First-principles data

formula; symmetry; case; measured; method; remark; volume [Å³ per atom]
monoclinic Lu6N3OS2; C2/m; -; -; HSE12s+SOC; -; 15.3
NaC2O2; C2/m; -; -; DFT-LDA; doubtful: it relaxed to a cell whose proportions differ from the given one's by over 8%; 11.6
tetragonal ZnTl2 intermetallic; I4/mcm; -; -; DFT-LDA; -; 22.8
AlRhPdZn; Imm2; -; -; HSE; -; 13.6
rhombohedral AlBP2; R3m; at 4.5 GPa; -; PBEsol+D3(BJ); -; 14.9
cubic BHf4N3; Pm-3m; -; -; GGA-PBEsol; -; 11.9
tetragonal beryllium lithium vanadium oxide (BeLiVO4); I-4; -; -; GGA-PBEsol; -; 11.0
rhombohedral BaPdZnAl intermetallic; R3m; -; -; HSEsol+SOC; -; 24.4
cubic lithium silver oxide (Li7AgO4); P-43m; -; -; MS-PBEl; -; 9.4
CsAg2ScP2O8; P-3m1; -; -; r²SCAN; -; 13.8
Pd2Te; P63/mmc; -; -; r²SCAN; -; 19.5
orthorhombic CSi; Imm2; -; CSi (R3m): volume = 10.33 Å³/atom (diffraction); HSE; -; 10.8
Ni4Sn5Ge3; P-43m; +0.8% uniaxial strain along [001]; -; GGA-PBEsol; -; 18.2
tetragonal lithium gallium sulfide (LiGaS2); I-42d; -; LiGaS2 (Pna21): volume = 20.01 Å³/atom (diffraction); rev-vdW-DF2; -; 20.2
orthorhombic ordered Si0.5Ge0.5; Imm2; -1.6% (001) biaxial strain; -; PET-OMat-S (machine-learned potential); -; 22.7
tetragonal AgBiBr5ClFr2; I4mm; -; -; r²SCAN+D3(BJ)-ATM; -; 35.4
rhombohedral As2In5NP2; R3m; -2.4% (0001) biaxial strain; -; r²SCAN; -; 23.8
NbCrMo; Imma; -; -; OFR2; -; 15.2
tetragonal TaW2Ti2 intermetallic; I4/mmm; -; -; MACE-MPA-0 (machine-learned potential); -; 16.8
monoclinic tin bismuth sulfide (Sn2Bi2S5); Cm; -; -; SevenNet-l3i5 (machine-learned potential); -; 27.8
PtNiSi; P42/mmc; -; -; HSE; -; 13.8
Y3PdAl3Ge2; P-62m; -; -; MACE-MPA-0 (machine-learned potential); -; 20.2
tetragonal BeCN2; I-4m2; at 10 GPa; -; TPSS; -; 8.8
monoclinic ordered MgBiS2I0.5Br0.5; Cm; -; -; r²SCAN; -; 25.1
tetragonal ZrPtPd2 intermetallic; P4/mmm; -; -; vdW-DF2; -; 17.8
Sc2TaPt3; Immm; -; -; r²SCAN; -; 18.2
zinc-blende CdSe; F-43m; under uniaxial strain of +2% in the [110] direction; unstrained CdSe (P63mc): volume = 28.05 Å³/atom (diffraction); Stillinger-Weber (force field); -; 28.0
hexagonal CW; P-6m2; under uniaxial strain of +2.4% in the [0001] direction; unstrained CW (P-6m2): volume = 10.38 Å³/atom (300 K, diffraction); r²SCAN; -; 10.6
tetragonal I2Li4O; I4/mmm; -; -; GGA-PBEsol; -; 17.9
rhombohedral lanthanum nickel silicide (La2NiSi); R3m; -; -; r²SCAN; -; 22.9
orthorhombic Cu2Se2SiTe2Zn; Fmm2; under uniaxial strain of -2% in the [001] direction; -; LDA+U; -; 22.5
In4AlBi3Sb2; C2; -; -; r²SCAN; -; 35.8